First-principles data

Within HSE06 hybrid DFT, Li4HF3 [Pm-3m] is found to have a calculated band gap of 8.60 eV.
Within HSE06 hybrid DFT, stannite CdCu2GeSe4 [I-42m] is found to have a calculated band gap of 0.95 eV. As measured, it has a band gap of 1.14 eV (powder, external quantum efficiency edge).
Within r²SCAN0, YAg2KCl6 [R-3] is found to have a calculated band gap of 5.85 eV.
Zn3Ga2Se6 [R3] (+1% uniaxial strain along [0001]) was studied in DD-r²SCANH, where its calculated band gap equals 2.60 eV.
Ca2ThS4 [Cmmm] (-4.5% uniaxial strain along [001], other dimensions held) was studied in MS-PBEl, where its calculated band gap equals 2.73 eV.
ordered Sn0.5Ge0.5Se0.5Te0.5 [P4mm] (at 1.5 GPa) was studied in DFT-LDA, where its calculated band gap equals 0.00 eV.
Within HSE06 hybrid DFT, RuPdCaGe2 [I-4m2] is found to have a calculated band gap of 0.00 eV.
Al2MgSe4 [R-3m] was studied in M05, where its calculated band gap equals 3.35 eV.
ordered AlTa0.5Nb0.5O4 [Immm] was studied in HSE06 hybrid DFT, where its calculated band gap equals 3.12 eV.
Within evGW0@r²SCAN, CuNbO3 [C2/m] is found to have a calculated band gap of 2.61 eV. In experiments on it, the band gap is 2.0 eV.
TaLaCa2O6 [R-3] (-0.8% biaxial strain in the (0001) plane) was studied in PBE0, where its calculated band gap equals 6.20 eV.
Within DFT (PBEsol), TaAlF6 [Fm-3m] is found to have a calculated band gap of 2.40 eV.
Sc2SbSe [R3m] was studied in HISS, where its calculated band gap equals 0.00 eV.
Within M11, TaBiCa2O6 [R-3] is found to have a calculated band gap of 8.59 eV.
Within HSEsol, InCo2Zn [P4/mmm] is found to have a calculated band gap of 0.00 eV.
Within rVV10, Ge4S7Te [Pm] (on the lattice of Hf4S7Te) is found to have a calculated band gap of 0.00 eV.
Within DFT-LDA, GaAl2BN4 [I-4] is found to have a calculated band gap of 3.03 eV.
RbPS3 [Immm] was studied in HSE06 hybrid DFT, where its calculated band gap equals 2.98 eV.
PbSi3C3Sn [Pm] (+2% biaxial strain in the (001) plane, other dimensions held) was studied in HSE06 hybrid DFT, where its calculated band gap equals 0.00 eV.
Within DFT (PBEsol), ZnAu2Y2 [Cmmm] is found to have a calculated band gap of 0.00 eV.
ordered Ge0.5Si3.5C [R3m] (-1% biaxial strain in the (0001) plane) was studied in HSE06 hybrid DFT, where its calculated band gap equals 0.00 eV.
Within HISS, RhMo [P2/m] (on the lattice of NbRh) is found to have a calculated band gap of 0.00 eV. Experiment gives unstrained RhMo (phase not stated) a band gap of 0 eV (a metal, no gap).
Mg4OTe3 [R3m] was studied in DD-r²SCANH+SOC, where its calculated band gap equals 2.00 eV.
Within HSE06 hybrid DFT, CdO2 [Pa-3] (on the lattice of MgO2) is found to have a calculated band gap of 3.87 eV.
Within DFT-LDA, SrHg3Ga [I4mm] is found to have a calculated band gap of 0.00 eV.
Within DFT (PBEsol), GaPO4 [Cmcm] (on the lattice of GaVO4) is found to have a calculated band gap of 2.31 eV. When unstrained GaPO4 (P3121) is measured, the band gap is 7.1 eV.
Within HSE06 hybrid DFT, Pb2CaTe3 [Immm] is found to have a calculated band gap of 1.56 eV.
TiAg3LiSe4 [P-43m] was studied in PBEsol+DMFT, where its calculated band gap equals 1.23 eV.
Within SOGGA, Cu2AuBa2 [R-3m] (on the lattice of Ba2RhCu2) is found to have a calculated band gap of 0.00 eV.
Ru4LuYGe2Si2 [Amm2] was studied in r²SCAN+SOC, where its calculated band gap equals 0.00 eV.
Within r²SCAN+D3(BJ), In2CuSbSe2 [I-4m2] (on the lattice of CuIn2AsSe2) is found to have a calculated band gap of 0.00 eV.
Within revTPSS, Sc3InN4 [Pmmm] (+2.4% biaxial strain in the (010) plane) is found to have a calculated band gap of 0.65 eV.